Simulation summary

Cr$_2$K$_3$NaO$_8$ in P$\bar{3}$m1, +3% uniaxial strain along [0001], other dimensions held
functional: DFT (r2SCAN)
remark: doubtful
hole mass (harmonic mean over directions): 3.867 m_e

N$_3$Ta$_5$W in Cm, -3% biaxial strain in the (100) plane
functional: DFT (PBE)
density of states within about 0.2 eV of the Fermi level: 0.428 states/eV per atom
energy relative to the unstrained cell: 43.82 meV/atom
mean in-plane stress, positive in tension: -17.87 GPa

Ge3Si3N8 in Pm, -1.2% biaxial strain in the (100) plane
functional: DFT (PBE)
calculated band gap: 3.10 eV

AlGa$_3$P$_6$Sb$_2$ in P1
functional: PET-OMat-S (machine-learned potential)
formation energy: -0.17 eV per atom

AlB$_2$InSb$_4$ in Cm, -2% biaxial strain in the (001) plane
functional: DFT (PBE)
density of states within about 0.2 eV of the Fermi level: 0.129 states/eV per atom

oP10-iron tetraboride
functional: PET-OMAD-S (machine-learned potential)
volume: 7.0 Å³ per atom
experiment: volume 7.28 Å³/atom (diffraction)

BiNa$_6$Sb in P$\bar{6}$m2, on the lattice of Na6AsBi
functional: SevenNet-0 (machine-learned potential)
shear modulus (Hill average): 7.93 GPa
Young's modulus (Hill average): 21.19 GPa
elastic constant C11: 33.82 GPa
elastic constant C12: 19.75 GPa
elastic constant C13: 12.22 GPa
elastic constant C33: 39.04 GPa

CGe$_3$Si$_2$Sn$_2$ in R3m, -3% biaxial strain in the (0001) plane, other dimensions held
functional: DFT (PBE)
density of states within about 0.2 eV of the Fermi level: 0.129 states/eV per atom